Simulation summary

- hexagonal BSb<sub>2</sub>Ti<sub>6</sub> (P-62m, #189): MACE-MPA-0 (machine-learned potential) volume 16.7 Å³/atom
- tetragonal cadmium tin sulfide Cd<sub>4</sub>SnS<sub>5</sub> (I4/mmm, #139): TM density of states within about 0.2 eV of the Fermi level 0.101 states/eV per atom
- Sn4CdS3Se2 (I4mm): HSE06 energy of formation -0.41 eV/atom
- RbMgN3O6 (R3): SevenNet-0 (machine-learned potential) bulk modulus 24 GPa
- RaPbSeO6 (P312): HISS calculated band gap 3.70 eV
- ZrVI6 (P-31m): r2SCAN+D3(BJ) (remark: not the ground state) mean electron mass 0.81 m_e
- half-Heusler CoSbTi, -3% uniaxial strain along [110], other dimensions held: HSE06 calculated smallest direct gap 2.387 eV
- tetragonal tantalum cobalt silicide Ta<sub>4</sub>CoSi (I422, #97): PET-OMat-S (machine-learned potential) (remark: without LO-TO splitting) top optical phonon 406 cm-1
- orthorhombic nickel boride NiB (Cmcm, #63), -3% uniaxial strain along [010]: TM density of states within about 0.2 eV of the Fermi level 0.288 states/eV per atom, mean Fermi velocity 4.458 10⁵ m/s, energy relative to the unstrained cell 9.669 meV/atom, uniaxial stress, positive in tension -13.42 GPa
- orthorhombic potassium calcium tantalum oxide KCa<sub>2</sub>TaO<sub>5</sub> (Immm, #71): r2SCAN lowest optical phonon at the zone centre (negative if imaginary) 101.2 cm⁻¹, mean electronic relative permittivity 3.684, long-wavelength refractive index (mean over directions) 1.919
- tetragonal CuFSeSr (P4/nmm, #129), +2% uniaxial strain along [110]: HSE06 calculated smallest direct gap 2.389 eV, energy relative to the unstrained cell 1.392 meV/atom, uniaxial stress, positive in tension 1.197 GPa; vs experiment: CuFSeSr (P4/nmm): band gap = 2.8 eV (film, UV-vis-NIR optical transmission)
- hexagonal As<sub>2</sub>Ba<sub>3</sub>Sb (P-62m, #189): B1WC calculated smallest direct gap 1.175 eV